Q: What does PET-OMat-S (machine-learned potential) give for monoclinic Ni5Pd3Si8 (space group Cm)?
A: The ΔHf is -0.46 eV per atom.

Q: What does PBE+U give for orthorhombic CoF6Sr2 (space group Cmce)?
A: The ΔHf is -3.58 eV per atom.

Task: estimate the LDA result for Janus SSeSn (space group P3m1) (remark: doubtful: it includes the strain energy of another functional's geometry).
Answer: ΔHf -0.40 eV per atom

Measurements on HfO2 (monoclinic, P21/c) find a formation enthalpy of -1140 kJ/mol (298 K).
Task: estimate the LDA result for polar orthorhombic HfO2 (space group Pca21) (remark: doubtful: it includes the strain energy of another functional's geometry).
Answer: ΔHf -3.89 eV per atom

Task: estimate the GGA-PBE result for trigonal As3Ga4In2N3 (space group P3m1).
Answer: ΔHf -0.03 eV per atom

Task: estimate the MACE-MPA-0 (machine-learned potential) result for monoclinic Sc2Se7Ti2 (space group C2/m).
Answer: ΔHf -1.21 eV per atom

In experiments on InSb (F-43m), the formation enthalpy is -0.158 eV/atom.
Q: What does GGA-PBEsol give for InSb (space group P4/mmm)?
A: The ΔHf is 0.05 eV per atom.

Q: What does PET-OMat-S (machine-learned potential) give for tetragonal Co3FeNi3Pt (space group P4mm)?
A: The ΔHf is -0.05 eV per atom.

Q: What does rVV10 give for orthorhombic BaO2Sn (space group Cmc21)?
A: The ΔHf is -2.11 eV per atom.

In the lab, SiC (F-43m) shows a formation enthalpy of -73.1 kJ/mol (give or take 0.033, at 298 K).
Task: estimate the PET-MAD-S 1.6 (machine-learned potential) result for SiC (space group P-6m2) (remark: doubtful: it includes the strain energy of another functional's geometry).
Answer: ΔHf 1.08 eV per atom

Experimentally, GaN (P63mc) has a formation enthalpy of -37.7 kcal/mol (standard heat of formation extracted from N2 equilibrium pressure curve, equilibrium N2 pressure).
Q: What does PBE+D3 give for zinc-blende GaN (space group F-43m)?
A: The ΔHf is -0.57 eV per atom.

Q: What does PBE+U give for hexagonal Ba3Cr2IrO9 (space group P63/mmc)?
A: The ΔHf is -2.46 eV per atom.

Task: estimate the r2SCAN+D3(BJ) result for tetragonal Ga2O6SiZn (space group I4/m).
Answer: ΔHf -1.76 eV per atom

Task: estimate the GGA-PBE result for cubic CsF3Mo (space group Pm-3m) (remark: doubtful: it includes the strain energy of another functional's geometry).
Answer: ΔHf -1.75 eV per atom

Q: What does r2SCAN+rVV10+SOC give for Hf4Se3S5 (space group Cm) (Cm order with 50% unlike pairs) (remark: doubtful: it includes the strain energy of another functional's geometry)?
A: The ΔHf is -1.75 eV per atom.

Task: estimate the GGA-PBE result for monoclinic C2GeSi4Sn (space group Cm).
Answer: ΔHf 0.50 eV per atom

Task: estimate the MS2 result for orthorhombic GaLiO2 (space group Imma) (remark: doubtful: it includes the strain energy of another functional's geometry).
Answer: ΔHf -2.03 eV per atom

Task: estimate the r2SCAN+rVV10 result for rhombohedral GaLiTe2 (space group R3m) (remark: doubtful: it includes the strain energy of another functional's geometry).
Answer: ΔHf -0.25 eV per atom

Q: What does GGA-PBEsol give for rhombohedral HfO6Pb2Ti (space group R3m)?
A: The ΔHf is -2.45 eV per atom.

Task: estimate the r²SCAN result for rhombohedral C3Ge2Nb3Sn2 (space group R3m) (remark: doubtful: it includes the strain energy of another functional's geometry).
Answer: ΔHf 0.40 eV per atom

Task: estimate the LDA result for trigonal Cd3SeTe2 (space group P3m1).
Answer: ΔHf -0.41 eV per atom

Q: What does MACE-MPA-0 (machine-learned potential) give for tetragonal PSn2 (space group I41/amd)?
A: The ΔHf is 0.06 eV per atom.

Task: estimate the r2SCAN+rVV10 result for trigonal In8MoSSe6 (space group P3m1).
Answer: ΔHf -0.40 eV per atom

Task: estimate the LDA result for Cs5Sr2As3 (space group I4/mmm) (remark: doubtful: it includes the strain energy of another functional's geometry).
Answer: ΔHf -0.60 eV per atom

Q: What does PET-OMat-S (machine-learned potential) give for BeZnSeTe (space group R3m)?
A: The ΔHf is -0.48 eV per atom.

Task: estimate the vdW-DF2 result for trigonal Ga3InSSe3 (space group P3m1).
Answer: ΔHf -0.61 eV per atom

Task: estimate the PBE+U result for orthorhombic F5FeKPd (space group Imma).
Answer: ΔHf -2.35 eV per atom

Experimentally, BiCu3S3 (P212121) has a formation enthalpy of -209.9 kJ/mol (298 K, EMF).
Task: estimate the GGA-PBE result for rhombohedral BiCu3S3 (space group R-3) (remark: doubtful: it includes the strain energy of another functional's geometry).
Answer: ΔHf -0.17 eV per atom

As measured, O4SZn (Pnma) has a formation enthalpy of -983 kJ/mol (powder, standard thermochemical table).
Q: What does GGA-PBE give for cubic O4SZn (space group F-43m)?
A: The ΔHf is -1.24 eV per atom.

Q: What does r²SCAN give for monoclinic GaInN5Sc3 (space group Cm) (remark: doubtful: it includes the strain energy of another functional's geometry)?
A: The ΔHf is -1.31 eV per atom.

Q: What does PET-OMAD-S (machine-learned potential) give for hexagonal AlB5N6 (space group P-6m2) (remark: doubtful: it includes the strain energy of another functional's geometry)?
A: The ΔHf is -0.80 eV per atom.

Q: What does GGA-PBEsol give for antiperovskite AlMn3N?
A: The ΔHf is -0.50 eV per atom.